Computed values

layered hexagonal aluminium nitride, (101̄0) biaxial strain, ε = -0.75% / GGA-PBE / lowest zone-center optical phonon frequency (negative if imaginary): 251.4 cm-1 / ⟨ε∞⟩: 4.653 / mean long-wavelength refractive index: 2.157 [observed: unstrained AlN (P63mc): electronic permittivity = 4.6, refractive index = 2.1]
LiVP3O10H in C2 / revPBE / largest single-site spin moment (m_max): 1.797 μB
ilmenite NiTiO3 in R-3 / rigid-ion Morse (force field) / volume: 10.4 Å3/atom [observed: volume = 10.08 Å³/atom (diffraction)]
ordered InP₀.₅As₀.₅ in P4̄m2, no. 115 / GGA-PBE (remark: without LO-TO splitting) / highest Γ-point phonon frequency: 281 cm-1
TlGaTe₂ (thallium gallium ditelluride) in I4/mcm, no. 140, -1.5% [001] uniaxial strain / GGA-PBEsol / volume: 29.3 Å3/atom [observed: unstrained TlGaTe2 (I4/mcm): volume = 30.48 Å³/atom (diffraction)]
ordered PdSe₀.₅Te₀.₅ in P6̄m2, no. 187, +2% (0001) biaxial strain, out-of-plane dimension fixed / PET-MAD-S 1.6 (machine-learned potential) / lowest zone-center optical phonon frequency (negative if imaginary): 57.44 cm-1
Bi₂InAg in Immm, no. 71, (001) biaxial strain, ε = -1% / PET-OMAD-S (machine-learned potential) / volume: 26.8 Å3/atom
ordered Ta₀.₅Nb₀.₅WS₂Se₂ in P6̄m2, no. 187, (0001) biaxial strain, ε = -0.8% / optB88-vdW / density of electronic states g(E) within roughly 0.4 eV on either side of the Fermi level: 0.404 states/eV per atom
Ta₂NbGe₂Si₄ in C2, no. 5 / MACE-MPA-0 (machine-learned potential) / volume: 15.0 Å3/atom
Sn₆Mn₆Hf in P6/mmm, no. 191, (0001) biaxial strain, ε = -1.5% / GGA-PBE / perpendicular strain ε⊥ along the (0001) normal: 0.621 %
HfTiC2 in P4/mmm / GGA-PBEsol / ρ: 9.314 g/cm³ / ⟨dNN⟩: 2.230 Å / lattice parameter a: 3.164 Å / cell parameter along the c axis: 4.459 Å / average Ti-site bond length (6 nearest neighbors): 2.235 Å
AlTlPAs in Pmm2, no. 25 / BLYP (remark: without LO-TO splitting) / highest Γ-point phonon frequency: 358 cm-1
CuS (cupric sulfide) in P4₂/mmc, no. 131 / LDA / volume: 17.0 Å3/atom [observed: CuS (P63/mmc): volume = 17.01 Å³/atom (diffraction)]
PtHfSe₄, two-dimensional (2D) nanosheet / GGA-PBE / electron affinity: 4.94 eV
ZrO₂ (zirconium oxide) in P4₂/nmc, no. 137 / MACE-MPA-0+D3(BJ) (machine-learned potential) / elastic stiffness constant C44: 13.38 GPa / Poisson's ratio from the Hill-averaged bulk and shear moduli: 0.374 / vL (polycrystal): 6.628 km/s / transverse elastic wave velocity in the polycrystal: 2.971 km/s / θD^el: 441.6 K [observed: Poisson's ratio = 0.31 (298 K, partially stabilised with 3 mol% Y2O3); ZrO2 (phase not stated): longitudinal speed of sound = 7020 m/s (ceramic, sample density 5.70 g/cm3), transverse speed of sound = 3660 m/s (ceramic, sample density 5.70 g/cm3)]
BiCd₂PTe₆ in P31m, no. 157 / PBE+D3(BJ) / density of electronic states g(E) within roughly 0.2 eV on either side of the Fermi level: 0.463 states/eV per atom
SrTiO3 in R3m / LDA / volume: 11.5 Å3/atom [observed: SrTiO3 (Pm-3m): volume = 11.85 Å³/atom (diffraction)]
ordered Hf₀.₅Ti₀.₅Se₂ in Cmmm, no. 65 / r²SCAN / computed band-gap energy: 0.00 eV
In₄Ag₃ in I4/mmm, no. 139, +1.5% [001] uniaxial strain / PBEsol+SOC / density of electronic states g(E) within roughly 0.2 eV on either side of the Fermi level: 0.365 states/eV per atom
ordered Sn₀.₁Ge₀.₈Si₀.₁ in Cm, no. 8 / SevenNet-0 (machine-learned potential) / θD^el: 187.8 K
NaLaTi2O6 in P4/mmm / r²SCAN / computed band-gap energy: 2.41 eV
SnNi₂Sc₂ in P4/mbm, no. 127 / SevenNet-0 (machine-learned potential) / volume: 17.2 Å3/atom [observed: volume = 17.00 Å³/atom (diffraction)]
zinc-blende Si₀.₅Ge₀.₅ in F4̄3m, no. 216 / rSCAN / volume: 21.3 Å3/atom
RuCaO₂Se in P4/mmm, no. 123, under 10 GPa / GGA-PBE / lattice parameter a: 3.853 Å / cell parameter along the c axis: 5.032 Å / ρ: 5.603 g/cm³ / ⟨dNN⟩: 2.204 Å / shortest Se–neighbor distance in the first coordination shell: 2.516 Å / distance from Se to its farthest first-shell neighbor: 2.725 Å
Cd₆S₅Se in P4̄m2, no. 115 / GGA-PBEsol / harmonic average of the effective mass of holes over crystal directions: 0.259 m_0 / modulus of rigidity (Hill average): 17.19 GPa / Young's modulus E in the Hill approximation: 47.05 GPa / elastic stiffness constant C11: 88.87 GPa / elastic stiffness constant C12: 37.43 GPa
SrTl in Pm-3m, +2.4% biaxial strain in the (001) plane / MACE-MPA-0 (machine-learned potential) / volume: 36.1 Å3/atom [observed: unstrained SrTl (Pm-3m): volume = 32.92 Å³/atom (diffraction)]
Sr2HgH6 in I4/mmm / LAK (remark: doubtful: it includes the strain energy of another functional's geometry) / formation energy from the elements: -0.23 eV per atom
Ga₃AlAs₃Bi in Pm, no. 6 / PET-OMat-S (machine-learned potential) / modulus of rigidity (Hill average): 31.70 GPa / Young's modulus E in the Hill approximation: 78.85 GPa / Poisson's ratio from the Hill-averaged bulk and shear moduli: 0.244 / vL (polycrystal): 4.188 km/s / transverse elastic wave velocity in the polycrystal: 2.438 km/s / θD^el: 271.6 K
Al₄Cu₁₁Ag in P4̄m2, no. 115, (001) biaxial strain, ε = +0.5% / GGA-PBE / density of electronic states g(E) within roughly 0.4 eV on either side of the Fermi level: 0.306 states/eV per atom / mean in-plane stress σ∥ (positive = tensile): 0.750 GPa
NiZr₂ in I4/mcm, no. 140, under 6 GPa / EAM (force field) (remark: without LO-TO splitting) / highest Γ-point phonon frequency: 286 cm-1
V2SnPbH2 in Pmm2 / r²SCAN / computed band-gap energy: 0.00 eV
B2 CoFe in Pm-3m / GGA-PBEsol / net magnetic moment μ: 2.24 μB per atom [observed: saturation moment per atom = 2.4 μB (nearly complete atomic order)]